First-principles data

Crystal & Symmetry & System & experiment & Theory & Remark & Theoretical minimum direct band gap [eV] \\
\hline
BiSbSe2Te & R-3m & - & BiSbSe2Te (tetradymite solid solution, R-3m): band gap 0.3 eV (77 K, scanning tunneling spectroscopy) & TPSS & - & 0.382 \\
rock-salt NaF & Fm-3m & (001) surface, 4.5 Å film & bulk NaF (NaCl structure, Fm-3m): band gap 11.6 eV & r2SCAN+D3(BJ) & - & 6.573 \\
clausthalite (PbSe) & - & (0 0 1) facet, 9.2 Å film & bulk PbSe (rocksalt, Fm-3m): smallest direct gap 0.29 eV (300 K) & HSE03 & - & 1.080 \\
tetragonal S2Se2TeZn5 & I-4m2 & (1 0 0) facet, 4.0 Å film & - & AM05 & - & 2.279 \\
rhombohedral GeSb2Se2Te2 & R3m & isolated sheet, 1 layer & - & DFT-LDA & doubtful: the gap is so narrow that the bands may be crossed or inverted & 0.349 \\
CdI2-type HfS2 & - & isolated sheet, 2 layers & - & DFT (PBE) & - & 2.065 \\
monoclinic InSb3SeTe5 & Pm & isolated sheet, 1 layer & - & optB88-vdW & - & 0.806 \\
orthorhombic As2B3Sb & Imm2 & (1 0 0) facet, 3.5 Å film & - & DFT-LDA & - & 1.304 \\